DFT results

When VPSe [Immm] is calculated with r2SCAN (remark: doubtful), the bulk modulus B_0 is 121 GPa.
When WGe2 [I4/mmm] (uniaxial [100] strain of +0.75%) is calculated with r2SCAN, the cell length c is 8.171 Å, the mass density is 12.05 g/cc, the mean NN distance is 2.669 Å, the shortest Ge–neighbor distance in the first coordination shell is 2.652 Å, the maximum first-shell bond length around germanium is 2.759 Å and the avg. transverse strain ε_T is -0.168 %. As measured, WGe2 (β, C11b MoSi2-type, I4/mmm) has a = 3.32, c = 8.192 Å (high-pressure synthesised phase). As measured, unstrained WGe2 (MoSi2 type, I4/mmm) has a density of 12.1 g/cm³ (X-ray density, Ge-rich limit of homogeneity range, X-ray powder diffraction).
When rock-salt SrO [Fm-3m] (-0.8% biaxial strain in the (001) plane) is calculated with PBEsol, the cell volume per atom is 16.7 Å3/atom. As measured, unstrained SrO (Fm-3m) has a volume of 17.01 Å³/atom (diffraction).
We ran PET-OMat-S (machine-learned potential) on AgY4Ga3 [P4/mmm] and found that its c44 is 47.66 GPa, its Poisson's ratio (Voigt–Reuss–Hill average) is 0.315, its isotropic aggregate V_P is 4.066 km/s, its isotropic aggregate V_S is 2.113 km/s and its θ_D from the mean sound velocity is 246.5 K.
We ran optPBE-vdW on PdTaGe [P-62m] and found that its cell volume per atom is 16.2 Å3/atom.
When RhRbS2 [R3m] is calculated with SCAN, the cell volume per atom is 21.0 Å3/atom.
When Mo2W3NbC3 [P3m1] is calculated with WC, the electronic DOS in a window of about ±0.2 eV centered on the Fermi energy is 0.468 states/eV per atom.
When BaGaPO [P3m1] is calculated with MACE-MPA-0 (machine-learned potential), the wavenumber of the lowest-lying optical phonon at the Brillouin zone centre (negative if imaginary) is 86.52 cm^-1.